TaNb2Au6 (R-3m) by LAK (remark: doubtful: it includes the strain energy of another functional's geometry) => energy of mixing from NbAu2 and TaAu2 in the P6/mmm structure -0.584 meV/atom
monoclinic AsCd₂ClI₂Mg (Pm), in the MgZn₂AsClI₂ lattice by DFT-HSE06 => lowest optical phonon at the zone centre (negative if imaginary) 21.42 cm⁻¹
trigonal AlGa₃N₂P₂ (P3m1), in the AlGa₃N₂As₂ lattice by DFT-HSE06 => theoretical band gap 0.0 eV
trigonal Cd₃SeTe₂ (P3̄m1) by DFT-r2SCAN => volume 26 Å³ per atom
scheelite-type YVO4 (I41/a) by PET-OMat-S (machine-learned potential) => mean lattice thermal conductivity at 300 K 5.427 W/(m K), lattice thermal conductivity across the c axis at 300 K 5.902 W/(m K), lattice thermal conductivity along the c axis at 300 K 4.477 W/(m K), mean lattice thermal conductivity at 300 K with a single isotope of each element 5.430 W/(m K) [measured: YVO4 (I41/amd): thermal conductivity 8.9 W/(m K) (in the basal plane, 295 K, quasi-one-dimensional flash method), thermal conductivity 9.5 W/(m K) (single crystal, along c, undoped, approximate literature average); YVO4 (zircon, I41/amd): thermal conductivity 9.6 W/(m K) (single crystal, along a, 300 K, undoped)]
monoclinic Ge₃Si₂Sn (Cm), -1% isotropic strain within the (001) plane by DFT-HSE06 => theoretical band gap 0.7 eV
tetragonal MnPPd₅ (P4/mmm) by HSE12 => theoretical band gap 0.0 eV
hexagonal AgMgZn₄ (P6̄) by rVV10 => volume 16 Å³ per atom
tetragonal F₄O₂Rb₂Te (I4/m) by r²SCAN+D3(BJ) => lowest optical phonon at the zone centre (negative if imaginary) 43.77 cm⁻¹, mean electronic relative permittivity 2.162, long-wavelength refractive index (mean over directions) 1.470, birefringence (extraordinary less ordinary index) 0.043
CuCrSe2 (R3m) by DFT-PBEsol => net moment 0.8 μB per atom
V2Nb4C3 (P-3m1) by BLYP (remark: doubtful: it includes the strain energy of another functional's geometry) => energy of formation -0.5 eV per atom
tetragonal Cd₅OTe₄ (I4̄m2) by DFT-r2SCAN => hole mass (harmonic mean over directions) 0.722 m_e